## PbTeO3 (P41)
HSE06 results
computed band gap: 3.82 eV

## scheelite-type lanthanum orthoarsenate
HSE06 results
computed band gap: 6.35 eV

## SrSeO3 (strontium selenite) (P2_1/m, monoclinic)
HSE06 results
computed band gap: 5.11 eV

## CuSeTl (P4/nmm, tetragonal)
HSE06 results
computed band gap: 0.54 eV
observed: CuSeTl (P4/nmm): band gap 0.56 eV (polycrystal, doped, Arrhenius fit of Hall carrier density)

## RbAgTe (Pnma)
DD-RSH-CAM with spin-orbit coupling results
computed band gap: 1.79 eV

## PbO (P4/nmm)
r2SCAN results
computed band gap: 1.84 eV
observed: band gap 1.9 eV (litharge (α, tetragonal))

## Ba2CaF6 (Immm, orthorhombic)
r2SCAN results
computed band gap: 7.29 eV

## C4CoNaO4 (P-43m, cubic)
r2SCAN results
computed band gap: 4.59 eV

## Zn(OH)2 (P-3m1)
HSE06 results
computed band gap: 4.38 eV

## B3Cd5IO9 (Cm, monoclinic)
HSE06 results
computed band gap: 3.01 eV

## F3Ge (P2_1/c, monoclinic)
DD-r2SCANH with spin-orbit coupling results
computed band gap: 7.81 eV

## Li2ZnCl4 (lithium zinc chloride) (I-42m, tetragonal)
r2SCAN+rVV10 results
computed band gap: 5.48 eV

## O4Sr3 (Imm2, orthorhombic)
r2SCAN results
computed band gap: 4.19 eV

## Al2CO (aluminium monoxycarbide) (Pmc2_1, orthorhombic)
HSE06 results
computed band gap: 3.56 eV

## chalcopyrite cadmium silicon diarsenide (I-42d, tetragonal), start: r²SCAN
GW (G0W0@r2SCAN) results
computed band gap: 1.57 eV
observed: band gap 1.55 eV

## KMoO6V (Cm, monoclinic)
HSE06 results
computed band gap: 4.20 eV